At the r2SCAN level, ZnGaAsS (R3m) shows an electron-phonon coupling strength calculated with r2SCAN at a hole concentration of 0.05 per atom of 0.30, an Allen–Dynes log-average phonon frequency (0.05 holes/atom, r2SCAN) of 16.2 meV, an anisotropic Tc at a doping of 0.05 holes per atom (r2SCAN) of 0.0 K and a superconducting Tc at 0.05 holes/atom (r2SCAN) of 0.0 K. According to r2SCAN, the yttrium iridium phosphide YIr2P (I4_1/amd) has a bulk modulus B0 of 199 GPa. According to r2SCAN, BaGa2SiSe6 (P1) has a phonon thermal conductivity κph in the direction where it is highest, from the Boltzmann equation with r2SCAN at 300 K of 0.76 W/m·K. According to a calculation of effective masses (r²SCAN on HSE06's structure, without spin-orbit coupling), ordered Sc0.125Al0.875N (Cm) has a m*e along the lightest axis of 0.32 m₀, an effective electron mass mn* in the direction of largest mass of 0.33 m₀, a DOS effective mass of electrons mde of 0.32 m₀, an interband spacing to the next-higher band at the electron band edge of 0.61 eV, a smallest vertical gap to the next band up among states near the conduction band edge of 0.48 eV and a magnitude of the exchange splitting of the conduction band edge of 0.00 eV. According to a learned potential, harmonic, on a structure that the potential relaxed and DFT didn't, Ag2SnSeS2 (Cmc2_1) (element: Ag) has a minimum optical mode frequency at Γ from a machine-learning force field (MLFF, imaginary modes negative) of 23 1/cm, a ML-potential frequency of the top Gamma-point phonon excluding the LO shift of 383 1/cm, a lowest phonon frequency at cell-doubling wavevectors from a machine-learning potential (negative if imaginary) of 10 1/cm, a MLIP minimum phonon frequency ω_min (negative if imaginary, otherwise 0) of 0 1/cm, a highest phonon wavenumber calculated with a machine-learning force field of 407 1/cm and a ⟨ωph⟩ (ML potential) of 156 1/cm. According to optB86b-vdW, the Ru-Rh compound RuRh4 (R-3m) has a cell volume per atom of 14 Å^3/atom. According to strained cells' stresses (r²SCAN), the silver magnesium gallium selenide AgMg2GaSe4 (I-42m) has a P-wave modulus (AMSET input) of 77 GPa. At the r²SCAN+U level, the magnesium cobalt tantalum oxide Mg2CoTa2O8 (C2/c) shows a crystal density of 6.87 g/cm3 and a decomposition energy ΔEd (compound minus competing phases) of 17 meV/atom. According to strained cells' levels (r²SCAN, without spin-orbit coupling), Sc2GeTe4 (C2/m) has an electron DP constant of 2.0 eV. At the r2SCAN level, the (101) facet of Rh-Ta-Ga compound Rh2TaGa (I4/mmm) shows an E_surf of 2.4 J m⁻². At the Boltzmann equation in r²SCAN level, alpha-Ag3VO4 shows an average phonon linewidth-to-frequency ratio at 300 K from the Boltzmann transport equation with r2SCAN of 10.48 %. According to r2SCAN, the (0001) facet of lead yttrium nitride PbY3N2 (P6_3/mmc) has an E_surf of 1.6 J m⁻². According to r²SCAN+U, the lithium tungsten oxide Li2WO4 (Fd-3m) has a net spin moment of 0.0 μB/atom. At the r²SCAN, from the optical spectrum level, the neodymium nickel oxide NdNiO3 (Pnma) shows an intraband plasma frequency of 2.85 eV. At the PBEsol, Reuss's bound at 300 K level, the Zr-Fe-Ga compound Zr6FeGa2 (P-62m) shows a Reuss lower bound on the bulk modulus at T = 300 K from GGA-PBEsol of 112.8 GPa. At the r2SCAN level, the (010) facet of Ba-Cu-Sn compound Ba2Cu3Sn5 (Ibam) shows an E_surf of 0.7 J m⁻². According to r²SCAN+rVV10, Ge3Te4 (R-3m) has a formation energy per atom of 0.0 eV per atom. According to r2SCAN, beta-MgMoO4 (C2/m) has a total (electronic + ionic) dielectric constant of 7. Measurements on it find a static permittivity of 7 (polycrystal, microwave measurement). According to r²SCAN+rVV10, the strontium selenide SrSe3 (Aea2) has a formation energy per atom of -1.1 eV per atom. At the r²SCAN, from the optical spectrum level, YTiSi (P4/nmm) shows an intraband plasma frequency of 2.79 eV. At the MPB, on r²SCAN with the gap of HSE06 level, the yttrium titanium tin oxide Y4Ti3SnO14 (R-3m) shows a shortest wavelength with anomalous dispersion in a waveguide of 635 nm. At the a fit to the RPA's screening (on r²SCAN's bands) level, the sodium copper zirconium sulfide NaCuZrS3 (Cmcm) shows an inverse screening length μ of 1.26 Å⁻¹. At the r2SCAN level, the (02-21) facet of cesium lithium gallium fluoride Cs2LiGa3F12 (R-3m) shows an E_surf of 0.5 J m⁻². At the r2SCAN level, the sodium cadmium tin sulfide Na2CdSnS4 (I-4) shows a cell volume per atom of 27 Å^3/atom. At the HSE06 level, Tl4SiS4 (Cc) shows a computed energy gap of 2.5 eV. Experiment gives Tl4SiS4 (phase not stated) a band gap of 2.2 eV. At the r2SCAN level, the (171) surface of Zr2CuSi4 (Cmcm) shows a WF of 4.3 eV. According to r²SCAN+rVV10, the yttrium iron silicide YFe2Si2 (I4/mmm) has a width of the photon-energy interval showing hyperbolic behaviour of 0.00 eV, a chroma √(a*² + b*²) of 7, a L* of 73, a CIELAB red–green component of 0.00, a CIELAB b* of 7 and a smallest principal plasma frequency ħω_p of 3.48 eV. At the r2SCAN level, Mo3Al8 (C2/m) shows a net spin moment of 0.0 μB/atom. According to r²SCAN+rVV10, ordered SnSe0.5S0.5 (P2_1/c) has a formation energy per atom of -0.5 eV per atom. According to r²SCAN+U, the gallium vanadium oxide GaV3O9 (C2/c) has a total (electronic + ionic) dielectric constant of 10. According to r2SCAN, the scandium gallium oxide ScGaO3 (Pna2_1) has a crystal density of 4.78 g/cm3, a decomposition energy ΔEd (compound minus competing phases) of 21 meV/atom and a cohesion energy of 6.03 eV per atom. According to r2SCAN, the vanadium silicide V5Si3 (I4/mcm) has a √⟨v_F²⟩ of 1.92 10⁵ m/s, a ħω_p,a of 1.89 eV, a b-axis plasma frequency of 1.89 eV and a plasma frequency ωp along c of 2.19 eV.